DFT results

formula & space group & system & theory & remark & result & experimental value \\
\hline
InAl3As3P & P3m1 & - & LAK & - & volume 24.3 Å³ per atom & - \\
MgHf₃O₄ & Pm3̄m & - & HISS & - & density of states within about 0.2 eV of the Fermi level 0.453 states/eV per atom & - \\
HfNi3Zn4 & I4/mmm & - & LDA & - & density of states within about 0.2 eV of the Fermi level 0.463 states/eV per atom & - \\
CaLa2Li3 & P4/mmm & - & HSE06 & - & formation energy 0.08 eV per atom & - \\
AlP & P42/mnm & - & r2SCAN+D3(BJ)-ATM & - & volume 21.3 Å³ per atom & - \\
SbCoF₆ & R3̄ & - & HSE06 & - & magnetic moment 0.25 μB per atom & - \\
ZnPdCu₂ & P4/mmm & - & PET-OMat-S (machine-learned potential) & - & volume 13.2 Å³ per atom & - \\
In₅N₂P₂As & R3m & +0.8% biaxial strain in the (0001) plane & PBEsol & without LO-TO splitting & highest zone-center phonon 507 cm⁻¹ & - \\
V₆WO₁₂ & R3̄ & - & LDA & - & magnetic moment 0.63 μB per atom & - \\
BaAu2Si2 & I4/mmm & - & optPBE-vdW & - & lowest optical phonon at the zone centre (negative if imaginary) 46.09 cm⁻¹ & - \\
Ca₄CdCuO₆ & C2/m & - & MACE-MPA-0 (machine-learned potential) & - & bulk modulus 97 GPa & - \\
SrZnO₂ & R3̄m & -1% biaxial strain in the (10-10) plane & vdW-DF & - & volume 19.7 Å³ per atom & unstrained SrZnO2 (Pnma): volume = 13.90 Å³/atom (diffraction) \\
LaRhP & I41md & - & HSE06 & - & formation energy -1.47 eV per atom & - \\
NbIr₃ & Pm3̄m & +1% uniaxial strain along [111] & PBEsol & - & lowest optical phonon at the zone centre (negative if imaginary) 135.7 cm⁻¹ & - \\
CdSiF₆ & R3̄ & +2% biaxial strain in the (10-10) plane, other dimensions held & SevenNet-0 (machine-learned potential) & - & energy relative to the unstrained cell 2.509 meV/atom; mean in-plane stress, positive in tension 1.437 GPa & - \\
Cu₂GeSe₃ & P31m & - & HSE06 & - & density of states within about 0.4 eV of the Fermi level 0.273 states/eV per atom & - \\